DFT results

crystal & space group & lab value & method & remark & magnetic moment per atom [μB per atom] \\
\hline
YbB₆ & No. 221 & - & r2SCAN+D3 & - & 0.00 \\
UN & No. 225 & - & OFR2 & - & 0.61 \\
zircon-type EuVO₄ & - & - & r2SCAN meta-GGA & in its own antiferromagnetic order & 0.00 \\
hexagonal VSi₂ & - & - & optB86b-vdW & - & 0.00 \\
Fe3Al2Si3O12 & Ia-3d & - & r2SCAN+D4 & - & 0.20 \\
Ti₂Ga & No. 194 & - & r2SCAN+rVV10 & - & 0.24 \\
BaNiF₄ & No. 36 & - & revPBE+D3 & in its own antiferromagnetic order & 0.00 \\
brownmillerite-type Sr₂Co₂O₅ & No. 46 & - & HSEsol & in its own antiferromagnetic order & 0.00 \\
CsCl-type HoRh & - & - & r2SCAN meta-GGA & 4f moments left out & 0.00 \\
Tl-2212 (Tl₂Ba₂CaCu₂O₈) & - & - & vdW-DF2 & - & 0.00 \\
BaY2CuO5 & Pnma & - & B3LYP & in its own antiferromagnetic order & 0.00 \\
scacchite (MnCl₂) & - & - & optB86b-vdW & in its own antiferromagnetic order & 0.00 \\
double perovskite Ba₂GdNbO₆ & No. 87 & - & r2SCAN+D3 & - & 0.70 \\
beta-MnB & - & saturation moment per atom = 0.97 μB (0 K) & GGA-PBE & - & 0.92 \\
Li₃NiCoMnO₆ & No. 5 & - & r2SCANh & in its own antiferromagnetic order & 0.00 \\
bcc Fe & - & saturation moment per atom = 2.2 μB (bcc) & r2SCAN meta-GGA & - & 2.63 \\